Calculated properties

Formula  Space group  experimental value  Functional  Remark  Result
monoclinic Sr2IrSiSe6  P21  -  r2SCAN  -  density 5.42 g/cm³; energy above competing phases 67 meV/atom; cohesive energy 4.24 eV/atom
monoclinic Cu2CoScO5  C2/m  -  r2SCAN+U  the magnetic order is undecided  largest atomic moment 2.50 μB; magnetisation 0.33 T; size of the spin polarisation at Fermi level 59 %; lead of parallel spins over the best other order 0.0 meV per magnetic atom
triclinic LiFeP2O7  P-1  LiFeP2O7 (P21): ordered moment = 4.6 μB (for Fe, at 1.5 K)  r2SCAN  -  largest atomic moment 3.75 μB; magnetisation 0.00 T; lead of parallel spins over the best other order -19 meV per magnetic atom
tetragonal YCo2Al2B  P4/mmm  -  r2SCAN  not an altermagnet  spin polarisation of a current along its best direction 0.00 %; largest altermagnetic splitting 0.00 eV; mean altermagnetic splitting 0.000 eV
monoclinic CaZnSnN2  P21/c  -  r2SCAN  -  energy of formation -0.57 eV/atom
(310) tetragonal W4Al surface  I4/m  -  r2SCAN  -  surface energy 3.10 J/m2
EuTa2S6  I4/mmm  -  r2SCAN  the magnetic order is undecided  net moment 0.74 μB/atom
(01-15) rhombohedral Ra2Sb2Te3 surface  R-3m  -  r2SCAN+rVV10  -  work function 3.89 eV
hexagonal Zr9B10N4  P-6m2  -  r2SCAN  -  net moment 0.00 μB/atom
gamma-In2Se3  -  bulk modulus = 28.2 GPa (powder, synchrotron X-ray diffraction to 3 GPa)  r2SCAN+rVV10  -  bulk modulus 28 GPa
monoclinic KAgCuF6  C2/c  -  r2SCAN+rVV10  -  density 4.25 g/cm³; cohesive energy 3.43 eV/atom
cubic CaIn3Ge4  Im-3m  -  r2SCAN  -  density 6.27 g/cm³; energy above competing phases 296 meV/atom; cohesive energy 3.03 eV/atom; states at Fermi level 0.44 per eV per atom
ZnWS4  I222  -  r2SCAN+rVV10  -  energy of formation -0.53 eV/atom
MnScThO5  P-1  -  r2SCAN+U  the magnetic order is undecided  largest atomic moment 3.34 μB; magnetisation 0.00 T; lead of parallel spins over the best other order -11 meV per magnetic atom
monoclinic ZrNb2MoAs4  Pm  -  r2SCAN  -  volume 18.3 Å³/atom
triclinic Co5Ni2In11  P1  -  LDA  -  calculated band gap 0.00 eV